At the DFT-PBEsol level, LaY2Sc3O9 in Cm shows a volume of 13 Å³ per atom. At the DFT-r2SCAN level, MgPbSnSe3 in P3m1 shows a volume of 26 Å³ per atom. According to DFT-r2SCAN, B2 CoSi (-3% biaxial strain in the (001) plane) has a volume of 10 Å³ per atom. At the MACE-MPA-0 (machine-learned potential) level, Ba3Ge4 in Immm shows a volume of 32 Å³ per atom. Experimentally, Ba3Ge4 (Cmmm) has a volume of 31.12 Å³/atom (diffraction). According to PET-OMat-S (machine-learned potential), MnPtNiGa in F-43m has a volume of 14 Å³ per atom. According to DFT-r2SCAN, Pt7Co in I4/mmm (remark: not the ground state) has a volume of 15 Å³ per atom. According to DFT-PBEsol, NaLiZnO2 in P3m1 (-2.4% uniaxial strain along [0001]) has a volume of 11 Å³ per atom. According to PET-OMAD-S (machine-learned potential), ordered Cd0.2Hg0.8Te in I-4 has a volume of 35 Å³ per atom. According to DFT-r2SCAN, GaAlSTeSe in P1 has a volume of 27 Å³ per atom. According to AM05, Cu2Al3 in I4/mmm has a volume of 14 Å³ per atom. According to DFT-PBEsol, Fe4Pt3Ni in I4/mmm has a volume of 13 Å³ per atom. According to PET-OMat-S (machine-learned potential), Lu3Co2Zn in P4/mmm has a volume of 19 Å³ per atom.